Calculated properties

| formula | space group | observed | functional | calculated band gap [eV] |
|---|---|---|---|---|
| H$_2$NPZn$_2$ | C2 | - | r2SCAN | 1.23 |
| CdSiTe$_4$Zn | I-4 | - | HSEsol | 2.25 |
| Cr$_6$O$_8$Th | Cmmm | - | HSE06 | 2.96 |
| Cs$_2$HfO$_3$ | Cmcm | - | HSE06 | 5.54 |
| lead(II) fluoride | P-3m1 | PbF2 (phase not stated): band gap = 5.8 eV (300 K) | HSE06 | 5.10 |
| BaYAgSe3 | Cmcm | - | HSEsol | 1.95 |
| tetragonal lithium metaborate | - | LiBO2 (P21/c): optical gap = 7.56 eV (vacuum-UV transmission cutoff) | r2SCANh | 9.06 |
| WF4 | Fmmm | - | r2SCAN+U+rVV10 | 1.73 |